Calculations on Hf2Ti2VN5 (space group I4/mmm) with DFT-PBE yield an atomic volume of 10 Å³ per atom.

With DFT-r2SCAN, we obtain for Li2FeO3 (space group Cmc21, No. 36) (-1% biaxial strain in the (100) plane) a maximum atom-resolved spin moment of 3.042 μ_B.

With r2SCAN+D3(BJ), we obtain for SnZnO2 (space group P4mm) an atomic volume of 17 Å³ per atom.

Calculations on TiO2(B) (space group C2/m) (-2% uniaxial strain along [010]) with DFT-r2SCAN yield a lattice parameter a of 12.32 Å, a lattice parameter b of 3.669 Å, a length of lattice vector c of 6.594 Å, a mass density of 3.727 g/cm³, a mean distance to the closest neighbouring atom of 1.848 Å and a shortest Ti–X distance (X in the first shell) of 1.770 Å. In the lab, TiO2 (C2/m) shows a = 12.179, b = 3.741, c = 6.525 Å (powder, diffraction, on the paper's own axes). In the lab, unstrained TiO2 (TiO2(B), monoclinic, C2/m) shows a density of 3.73 g/cm³.

With LAK, we obtain for InSc2AlO6 (space group R3, No. 146) (+1% biaxial strain in the (0001) plane) an effective mass of electrons of 0.52 mₑ.

Calculations on FeNiB (space group Ima2, No. 46) (+3.6% biaxial strain in the (001) plane) with LDA (VWN) yield a net magnetic moment μ of 0.7 μ_B/atom.

With PBE+D3(BJ), we obtain for θ-CuGa2 (+4.5% biaxial strain in the (001) plane) an atomic volume of 16 Å³ per atom. In the lab, unstrained CuGa2 (P4/mmm) shows a volume of 15.59 Å³/atom (diffraction).

With revTPSS, we obtain for Ta3Al5 (space group P4/mmm, No. 123) a density of states within about 0.2 eV of the Fermi energy of 0.426 states/eV per atom.

With PBE+D3(BJ), we obtain for Mo4Se4TeS3 (space group Cm) (+1% uniaxial strain along [100]) a theoretical energy band gap of 0.6 eV.

With DFT-PBEsol, we obtain for InLuO3 (space group R32, No. 155) (on the lattice of GaLuO3) an effective mass of electrons of 0.30 mₑ.

Calculations on Li3Ga (space group Fm-3m, No. 225) with DFT-PBEsol yield a theoretical energy band gap of 0.0 eV.

With DFT-PBE, we obtain for Ba2NF (space group P-3m1, No. 164) a hole effective mass m_h* harmonically averaged over directions of 2.301 mₑ.

With HSE06@PBE, we obtain for AgH4GaO4 (space group P2/m, No. 10) a theoretical energy band gap of 2.6 eV.

With DFT-PBE, we obtain for HfCo3B4 (space group P63/m, No. 176) an atomic volume of 9 Å³ per atom.

With PET-MAD-S 1.6 (machine-learned potential), we obtain for Ta2NbN3 (space group P-6, No. 174) (-1% biaxial strain in the (10-10) plane) an atomic volume of 11 Å³ per atom.

With GW (G0W0@LDA), we obtain for Janus SnSSe (space group P3m1) a theoretical energy band gap of 1.1 eV. In experiments on SnSSe (alloy, P-3m1), the band gap is 1.59 eV (nanostructure, diffuse reflectance).

With PBE+D4, we obtain for a sheet of Bi2Te3 an E_vac − E_CBM of 4.3 eV.

Calculations on Ru3Cu (space group Pmm2, No. 25) with DFT-r2SCAN yield an atomic volume of 13 Å³ per atom.

Calculations on NiAs-type MnSe (-2% biaxial strain in the (0001) plane) with DFT-PBE yield a lattice parameter a of 3.709 Å, a length of lattice vector c of 6.239 Å, a mass density of 5.984 g/cm³, a mean distance to the closest neighbouring atom of 2.649 Å, a shortest Mn–X distance (X in the first shell) of 2.649 Å and a distance from manganese to the furthest atom in its first coordination sphere of 2.649 Å. When unstrained MnSe (NiAs type, P63/mmc) is measured, a = 3.87, c = 6.3 Å (powder, 4.2 K, neutron diffraction). When unstrained MnSe (α, NaCl type, Fm-3m) is measured, the density is 5.456 g/cm³ (X-ray lattice constant).

With DFT-r2SCAN, we obtain for In2GaAlN4 (space group Pm) (+3% biaxial strain in the (010) plane) a total energy per atom referenced to zero strain of 24.07 meV per atom and a mean in-plane stress σ_∥ (positive = tensile) of 9.658 GPa.

Calculations on Y3CdAlS7 (space group P63) with DFT-PBE yield a theoretical direct gap E_g,dir of 2.268 eV.

Calculations on rock-salt NaF (space group Fm-3m) with PBE0@PBE yield a theoretical energy band gap of 9.0 eV. As measured, it has a band gap of 11.6 eV (NaCl structure).

Calculations on a sheet of Sn2CrWTe6 with DFT-PBEsol yield a work function φ of 4.5 eV.

Calculations on RuCo2NiSi8 (space group P4/mmm) with MACE-MPA-0 (machine-learned potential) yield a modulus of rigidity (Hill average) of 45.38 GPa, an E_Hill of 125.4 GPa, an elastic stiffness c11 of 243.7 GPa, an elastic stiffness c12 of 117.5 GPa, an elastic stiffness c13 of 166.1 GPa and an elastic stiffness c33 of 205.8 GPa.